{"compound": "Mg₃₂OTe₃₁", "space_group": "#215", "method": "r2SCAN+rVV10", "bulk modulus [GPa]": 40}
{"compound": "Ag₃Mg₂TaO₆", "space_group": "#193", "method": "r2SCAN", "density [g/cm³]": 6.99, "energy above competing phases [meV/atom]": -26, "cohesive energy [eV/atom]": 5.10}
{"compound": "(001)-oriented Mn₃B surface", "space_group": "#86", "method": "r2SCAN", "surface energy [J/m2]": 2.29}
{"compound": "BaCd₂Te₃", "space_group": "#31", "system": "carriers: holes", "method": "HSE06", "hole mass in HSE06, in the lightest direction [mₑ]": 0.37, "hole mass in HSE06, in the heaviest direction [mₑ]": 1.21, "assured density-of-states mass of the holes in HSE06 [mₑ]": 0.58, "complexity factor of the holes in HSE06": 0.9, "assured complexity factor of the holes in HSE06": 0.9, "least vertical distance from the holes' band to the next, near its edge, in HSE06 [eV]": 0.09}
{"compound": "bixbyite Al₂O₃", "method": "BEEF-vdW", "computed least direct gap [eV]": 5.45, "measured": "Al2O3 (α, R-3c): band gap = 8.8 eV (direct)"}
{"compound": "Ni9Sn4Te8", "space_group": "P63/mmc", "method": "LDA", "bulk modulus [GPa]": 95}
{"compound": "TiO2", "space_group": "Pbca", "method": "r2SCAN", "volume [Å³/atom]": 9.4, "measured": "TiO2 (P42/mnm): volume = 10.41 Å³/atom (diffraction)"}
{"compound": "Rb₂PaTaO₆", "space_group": "#225", "method": "r2SCAN", "density [g/cm³]": 7.57, "energy above competing phases [meV/atom]": 6, "cohesive energy [eV/atom]": 6.39}
{"compound": "Cs₂B₃C₁₃", "space_group": "#65", "method": "r2SCAN", "density [g/cm³]": 2.75, "cohesive energy [eV/atom]": 6.72, "states at Fermi level [per eV per atom]": 0.152}
{"compound": "Pb₈Cr₇OsO₃₂", "space_group": "#1", "method": "r2SCAN", "shear modulus [GPa]": 19, "Young's modulus [GPa]": 50}
{"compound": "CdAl₃₁As₃₁Po", "space_group": "#160", "method": "r2SCANh", "density [g/cm³]": 3.90, "energy above competing phases [meV/atom]": 26}
{"compound": "Hf15AsO32", "space_group": "P1", "method": "r2SCAN", "density [g/cm³]": 9.77, "energy above competing phases [meV/atom]": 26, "cohesive energy [eV/atom]": 7.56}